DFT results

revPBE gives a 2D form of ordered GeAs₀.₅P₀.₅ a CBM depth below vacuum of 3.73 eV.
PBEsol gives the Sn₃CGe₂ (112̄0) surface (space group #156) (4.1 Å thick layer) a CBM depth below vacuum of 4.15 eV.
revPBE predicts that the Sn₃Ge₃SeS₂Te₃ (0 1 0) surface (space group #8) (18.6 Å thick layer) has a CBM depth below vacuum of 3.76 eV.
PW91 predicts that the (110) surface of SnSiO4 (space group C2221) (5.1 Å film) has a CBM depth below vacuum of 5.63 eV.
PBEsol gives the TiSiO₄ (0 1 0) surface (space group #65) (9.5 Å thick layer) a CBM depth below vacuum of 6.82 eV.
PBE gives the SnSi₂Ge₃ (112̄0) surface (space group #156) (H-terminated 4.1 Å slab) a CBM depth below vacuum of 3.10 eV.
r²SCAN+rVV10 predicts that a sheet of α-TiNBr (space group Pmmn) (2 layers) has a CBM depth below vacuum of 5.68 eV.
r²SCAN+rVV10 predicts that a 2D form of As₂O₃ (space group #43) (3L) has a CBM depth below vacuum of 2.20 eV.
HSE06@PBE gives the ordered In₀.₅Ga₀.₅N (0 1 0) surface (space group #26) (11.8 Å thick layer) a CBM depth below vacuum of 4.58 eV.
rVV10 predicts that a 2D form of SnBiSbSe₄ (space group #160) (2L) (remark: doubtful) has a CBM depth below vacuum of 5.15 eV.
PBEsol predicts that the α-quartz GeO₂ (0001) surface (space group #152) (7.5 Å thick layer) has a CBM depth below vacuum of 5.20 eV.
PBE+D3(BJ) predicts that the CaO (1 1 0) surface (3.4 Å thick layer) has a CBM depth below vacuum of 1.51 eV. Experimentally, CaO (Fm-3m) has an electron affinity of 0.8 eV (approximate).
LDA gives a 2D form of orthorhombic GeS (space group #62) (3L) a CBM depth below vacuum of 3.72 eV. Experiment gives GeS (Pnma) an electron affinity of 4.11 eV (photoemission ionisation energy minus band gap).
PBEsol predicts that the ordered AlAs₀.₅Sb₀.₅ (112̄0) surface (space group #160) (6.3 Å thick layer) has a CBM depth below vacuum of 5.02 eV.
revTPSS predicts that the rutile MgF₂ (0 0 1) surface (space group #136) (6.2 Å thick layer) has a CBM depth below vacuum of 1.83 eV.
LAK gives the (110) surface of AlN (space group Fm-3m) (4.3 Å film) a CBM depth below vacuum of 4.38 eV. In experiments on AlN (wurtzite, P63mc), the electron affinity is 1.9 eV (298 K).
r2SCAN predicts that the Cd₂HgSTe₂ (0 1 0) surface (space group #44) (4.5 Å thick layer) has a CBM depth below vacuum of 4.15 eV.
RPBE predicts that the HfO₂ (1 0 0) surface (space group #137) (3.6 Å thick layer) has a CBM depth below vacuum of 2.10 eV. Experiment gives HfO2 (phase not stated) an electron affinity of 2.5 eV.
LDA gives the (110) surface of zinc-blende ZnS (space group F-43m) (9.5 Å film) a CBM depth below vacuum of 3.75 eV. Experiment gives it an electron affinity of 3.8 eV ((110) face, photoemission ionisation energy minus band gap).
SCAN predicts that the ordered Sn₀.₂₅Si₀.₇₅ (1 0 0) surface (space group #10) (H-terminated 17.1 Å slab) has a CBM depth below vacuum of 3.93 eV.
HSE06 gives a sheet of 3R-MoSSe (space group R3m) (3 layers) (remark: doubtful) a CBM depth below vacuum of 3.65 eV.
PBE gives the Hf₂N₂S (112̄0) surface (space group #194) (3.6 Å thick layer) a CBM depth below vacuum of 4.30 eV.
LAK gives the B₂AsSb (112̄0) surface (space group #156) (7.1 Å thick layer) a CBM depth below vacuum of 4.13 eV.
LDA gives a 2D form of brucite H₂MgO₂ (1L) a CBM depth below vacuum of 0.84 eV.